Computed values

PET-OMAD-S+D3(BJ) (machine-learned potential) run on BaAu2O4 in I41/a, -1.2% uniaxial strain along [001] finished: volume = 14.6 Å³/atom [expt.: unstrained BaAu2O4 (I41/a): volume 15.14 Å³/atom (diffraction)]
TM run on Al2Pd9Sn in P-3m1, trigonal finished: volume = 14.9 Å³/atom
BEEF-vdW run on AgAuNa2 in I-4m2, tetragonal finished: volume = 21.9 Å³/atom
SCAN run on GaB2N2P in I-4m2, -1.5% biaxial strain in the (110) plane finished: volume = 9.4 Å³/atom
rev-vdW-DF2 run on CdGa2O4 spinel finished: volume = 11.9 Å³/atom
DFT (PBEsol) run on GeLi2Te3 in Imm2, orthorhombic finished: volume = 29.5 Å³/atom
DFT (PBEsol) run on Be2Cd3SSe4 in R3m, rhombohedral finished: volume = 22.7 Å³/atom
r2SCAN meta-GGA run on AtNaO3 in R3c, rhombohedral finished: volume = 15.0 Å³/atom